- B19 TiAu, P = 5 GPa: GGA-PBEsol lattice parameter a 4.559 Å, b lattice parameter 2.828 Å, cell length c 4.884 Å, density 12.91 g/cm^3, average distance from each atom to its closest neighbor 2.767 Å, smallest first-neighbour distance of titanium 2.767 Å; vs expt.: TiAu (orthorhombic Pmma): a = 4.622, b = 2.914, c = 4.897 Å (5 K, neutron powder diffraction, on the paper's own axes)